Task: estimate the SevenNet-0 (machine-learned potential) result for Ta2CrC3 (Immm).
Answer: V/N 11 Å³/atom

Q: What does rSCAN give for Cd3P2 (Pn-3m) (remark: doubtful)?
A: The mean density of states in a window of roughly ±0.2 eV centred on E_F is 0.053 states/eV per atom.

Task: estimate the DFT-PBEsol result for B1 mercuric telluride (relaxed from the rocksalt structure).
Answer: V/N 27 Å³/atom
Experiment gives HgTe (F-43m) a volume of 33.70 Å³/atom (diffraction).

Task: estimate the DFT-PBEsol result for LaTaCoAu (Amm2).
Answer: crystallographic density D_x 11.84 g/cc, unit cell dimension a 3.551 Å, b-axis length 3.298 Å, unit cell dimension c 13.79 Å and mean Ta-site bond distance (CN = 7) 2.691 Å

Q: What does vdW-DF-C09 give for CdMn3Te4 (P-3m1) (AFM stacking of FM (10-10) layers) (remark: doubtful: it includes the strain energy of another functional's geometry)?
A: The ΔE vs. FM start is -74.97 meV per Mn atom.

Q: What does WC give for ordered TlCl0.5Br0.5 (R-3m)?
A: The single-crystal elastic constant C33 is 27.86 GPa, the single-crystal elastic constant C44 is 16.92 GPa, the Hill-averaged Poisson ratio is 0.349, the polycrystalline longitudinal sound velocity is 2.327 km/s, the speed of sound (shear waves, polycrystal) is 1.120 km/s and the elastic-constant Debye temperature T_D is 116.2 K.

Task: estimate the DFT-r2SCAN result for NaVS2 (P-3m1).
Answer: maximum local spin moment 1.819 Bohr magnetons

Task: estimate the DFT-PBE result for ordered Na0.5Li0.5S (P6_3/mmc).
Answer: configurational energy relative to the ordered P3m1 structure containing 50% unlike pairs 25.91 meV per atom